Simulation summary

| crystal | space group | case | functional | remark | result | measured |
|---|---|---|---|---|---|---|
| α-P4S4 | - | - | r²SCAN+D4 | - | computed direct gap E_g^dir 2.29 eV | - |
| RbBiO2 | C2/c | no spin | r²SCAN | - | computed direct gap E_g^dir 2.43 eV | - |
| Tl2BrCl | Pmn21 | - | r²SCAN+rVV10 | - | computed direct gap E_g^dir 2.63 eV | - |
| Mg6WMoO12 | R-3 | - | HSE06 | - | computed direct gap E_g^dir 4.14 eV | - |
| Cs16Lu5Al11O32 | P1 | - | HSE06 | - | computed direct gap E_g^dir 5.34 eV; crystal density 5.30 g/cm3; energy relative to competing phases 21 meV atom⁻¹ | - |
| KNb3O6 | P6322 | - | HSE06 | - | computed direct gap E_g^dir 0.99 eV | - |
| La2SiO4Se | P2/c | - | PBE | - | computed direct gap E_g^dir 1.87 eV | - |
| ordered ZrBr1.5Cl0.5 | Pm | - | HSE06 | - | computed direct gap E_g^dir 0.91 eV | - |
| CsKTl2Cl4 | I4/mmm | - | HSE06 | - | computed direct gap E_g^dir 3.20 eV | - |
| O3-NaVS2 | R-3m | - | r²SCAN | - | computed direct gap E_g^dir 0.59 eV | - |
| MgSnN2 | Pmc21 | - | r²SCANh | - | computed direct gap E_g^dir 2.10 eV; crystal density 5.16 g/cm3; energy relative to competing phases 5 meV atom⁻¹ | MgSnN2 (alloy, Fm-3m): band gap 2.3 eV |
| CsAc2CuSe6 | C2/m | - | HSE06 | - | computed direct gap E_g^dir 1.63 eV | - |
| FeSbTe | P21/c | no spin | r²SCAN | - | computed direct gap E_g^dir 0.56 eV | - |
| GeTe | R-3m | - | HSE06 | - | computed direct gap E_g^dir 0.40 eV | - |
| Ca5Mn2AgBi5 | C2 | - | r²SCAN+rVV10 | - | computed direct gap E_g^dir 1.09 eV | - |
| Rb2La3AsS4 | R-3m | - | HSE06 | - | computed direct gap E_g^dir 2.06 eV | - |
| cubic perovskite CsSnBr3 | - | - | HSE06 | - | computed direct gap E_g^dir 0.86 eV | - |
| CsNaCoI4 | I-4 | - | HSE06 | - | computed direct gap E_g^dir 3.88 eV; crystal density 3.60 g/cm3 | - |
| Ac2AlMoO6 | Fm-3m | - | r²SCAN | - | computed direct gap E_g^dir 1.87 eV | - |
| Rb3Te2S | P-62m | - | HSE06 | - | computed direct gap E_g^dir 1.74 eV | - |
| Pb2SI2 | P-4m2 | - | HSE06 | - | computed direct gap E_g^dir 2.62 eV | - |
| AcSeBr | P21/c | - | HSE06 | - | computed direct gap E_g^dir 3.69 eV | - |
| LaBiCu2S4 | Pc | - | r²SCAN | - | computed direct gap E_g^dir 1.33 eV | - |
| Li2Er2Cr4O15 | P1 | - | r²SCAN+U | 4f levels left out | computed direct gap E_g^dir 0.79 eV | - |